DFT results

At the r²SCAN+SOC level, 1T'-MoTe2 shows a D(E) averaged from about 0.4 eV below to about 0.4 eV above E_F of 0.301 states/eV per atom.
At the HSE06 level, Au2NiZn3 (P4/mmm) shows a D(E) averaged from about 0.4 eV below to about 0.4 eV above E_F of 0.270 states/eV per atom.
According to r²SCAN, Pb_Sn in PSn3Zr5 (P63/mcm) (on 1 of 12 sublattice sites) has a D(E) averaged from about 0.4 eV below to about 0.4 eV above E_F of 0.493 states/eV per atom.
At the HSE06 level, Ba4In2O (I41/amd) shows a D(E) averaged from about 0.4 eV below to about 0.4 eV above E_F of 0.174 states/eV per atom.
According to PBEsol, AgRhTe4 (P2/m) has a D(E) averaged from about 0.4 eV below to about 0.4 eV above E_F of 0.413 states/eV per atom.
At the LDA level, P substituting for C in Ge3SiC (C2/m) (1 in 6) shows a D(E) averaged from about 0.4 eV below to about 0.4 eV above E_F of 0.103 states/eV per atom.
According to PBEsol, CS4Sc8 (R-3m) has a D(E) averaged from about 0.4 eV below to about 0.4 eV above E_F of 0.545 states/eV per atom.
According to PBEsol, neutral V_Cu (site 2 of 5) in AlCu7Y2 (P-4m2) (40-atom supercell) has a D(E) averaged from about 0.4 eV below to about 0.4 eV above E_F of 0.520 states/eV per atom.
According to HSEsol, neutral Al_Mo (next to 4 Al, 2 Cu and 8 Mo) in Al2CuMo5 (P-4m2) (32-atom supercell) has a D(E) averaged from about 0.4 eV below to about 0.4 eV above E_F of 0.431 states/eV per atom.
According to PBEsol, Ru4ScV3 (P4/mmm) has a D(E) averaged from about 0.4 eV below to about 0.4 eV above E_F of 1.216 states/eV per atom.
According to HSE06, a neutral Cu-on-Mg antisite (next to 12 Cu, 1 In and 3 Mg) in Mg3Cu8In (Cm) (36-atom cell) has a D(E) averaged from about 0.4 eV below to about 0.4 eV above E_F of 0.317 states/eV per atom.
According to LDA, InNb6S8 (P3) has a D(E) averaged from about 0.4 eV below to about 0.4 eV above E_F of 0.362 states/eV per atom.
At the r²SCAN level, Pd8Ru (I4/mmm) shows a D(E) averaged from about 0.4 eV below to about 0.4 eV above E_F of 0.959 states/eV per atom, a spin polarization near E_F of -20.89 % and a largest local spin magnetic moment μ_spin of 2.456 Bohr magnetons.
According to optPBE-vdW, P_As in AsMo (P3m1) (on 1 of 18 sublattice sites) has a D(E) averaged from about 0.4 eV below to about 0.4 eV above E_F of 0.485 states/eV per atom.
According to PBEsol+SOC, CoFeNi8 (P4/m) has a D(E) averaged from about 0.4 eV below to about 0.4 eV above E_F of 1.255 states/eV per atom, a largest local spin magnetic moment μ_spin of 2.727 Bohr magnetons and a magnitude of the largest atomic orbital magnetic moment of 0.074 Bohr magnetons.
According to r²SCAN, hexagonal FeGe has a D(E) averaged from about 0.4 eV below to about 0.4 eV above E_F of 0.541 states/eV per atom, a spin polarization near E_F of -7.35 % and a largest local spin magnetic moment μ_spin of 2.401 Bohr magnetons. As measured, it has an ordered moment of 1.5 μB (B35-type hexagonal kagome (CoSn type), single crystal, for Fe, neutron scattering).
According to HSE06, Ga4Al2N3As3 (R3) has a D(E) averaged from about 0.4 eV below to about 0.4 eV above E_F of 0.078 states/eV per atom.
At the HISS level, Br_Se in Se3SiTe3Y8 (R-3m) (on 1 of 6 sublattice sites) shows a D(E) averaged from about 0.4 eV below to about 0.4 eV above E_F of 0.353 states/eV per atom.
At the PBEsol level, Ga_B in AlB2-type B2Y (on 1 of 16 sublattice sites) shows a D(E) averaged from about 0.4 eV below to about 0.4 eV above E_F of 0.351 states/eV per atom.
According to r²SCAN+SOC, Bi substituting for Sn (4-fold site) in La2Rh4GaSn3 (C222) (1 in 9) has a D(E) averaged from about 0.4 eV below to about 0.4 eV above E_F of 0.638 states/eV per atom.
At the HSE12s level, neutral Al_C (next to 6 W) in AlCNbW (P-3m1) (32-atom supercell) shows a D(E) averaged from about 0.4 eV below to about 0.4 eV above E_F of 0.319 states/eV per atom.
According to r²SCAN+rVV10, Ni_Co (site 4 of 4) in Co2Mo2Ru3 (P3m1) (with 25% nickel) has a D(E) averaged from about 0.4 eV below to about 0.4 eV above E_F of 0.937 states/eV per atom, a spin polarization near E_F of -19.30 %, a total spin magnetic moment of the cell of 6.043 Bohr magnetons and a largest local spin magnetic moment μ_spin of 2.035 Bohr magnetons.
At the PBEsol level, BiPtSe (P213) shows a D(E) averaged from about 0.4 eV below to about 0.4 eV above E_F of 0.431 states/eV per atom.
According to r²SCAN, neutral V_Se in MnNiSe2 (P-3m1) (36-atom supercell) has a D(E) averaged from about 0.4 eV below to about 0.4 eV above E_F of 0.537 states/eV per atom, a spin polarization near E_F of -20.52 %, a total spin magnetic moment of the cell of 57.41 Bohr magnetons and a largest local spin magnetic moment μ_spin of 4.548 Bohr magnetons.
According to PBEsol+SOC, Pt_Cu in B2 CuPd (Pm-3m) (on 1 of 16 sublattice sites) (remark: doubtful) has a D(E) averaged from about 0.4 eV below to about 0.4 eV above E_F of 0.976 states/eV per atom.
According to HSE06, TaPt2 (I4/mmm) has a D(E) averaged from about 0.4 eV below to about 0.4 eV above E_F of 0.296 states/eV per atom.
At the HSE06 level, Ag_Pt (next to 8 Cu and 4 Pt) in Cu6PdPt5 (P2/m) (on 1 of 10 sublattice sites) shows a D(E) averaged from about 0.4 eV below to about 0.4 eV above E_F of 0.400 states/eV per atom.
According to HSE06, Au_Ag (next to 8 Ag, 2 In and 2 Sb) in Ag6InSb (P4/mmm) (on 1 of 24 sublattice sites) has a D(E) averaged from about 0.4 eV below to about 0.4 eV above E_F of 0.232 states/eV per atom.
At the rev-vdW-DF2 level, neutral V_Au in Au2Mg3Zn2 (Cmmm) (28-atom supercell) shows a D(E) averaged from about 0.4 eV below to about 0.4 eV above E_F of 0.277 states/eV per atom.
According to r²SCAN, Ta_Nb in Cr3Nb2Si (P63/mmc) (with 25% tantalum) has a D(E) averaged from about 0.4 eV below to about 0.4 eV above E_F of 0.497 states/eV per atom.
At the MS-PBEl level, Mn2NbRu6Ta3 (I4mm) shows a D(E) averaged from about 0.4 eV below to about 0.4 eV above E_F of 0.531 states/eV per atom, a spin polarization near E_F of 11.18 % and a largest local spin magnetic moment μ_spin of 3.848 Bohr magnetons.
According to optB88-vdW, Al4PtSi (P4/mmm) has a D(E) averaged from about 0.4 eV below to about 0.4 eV above E_F of 0.294 states/eV per atom.